Calculations on LaCu$_2$Sn$_2$ (#129) with DFT-r2SCAN yield a mean atomic volume of 21.5 Å³ per atom. In experiments on it, the volume is 20.94 Å³/atom (diffraction). With r2SCAN+rVV10, we obtain for NiGaSn (F-43m) a mean atomic volume of 17.0 Å³ per atom. With DFT-r2SCAN, we obtain for Y$_2$Mo$_2$Si$_2$C (#12) a mean atomic volume of 17.6 Å³ per atom. With r2SCAN+rVV10, we obtain for La5As4Br (I4/m) a mean atomic volume of 29.2 Å³ per atom.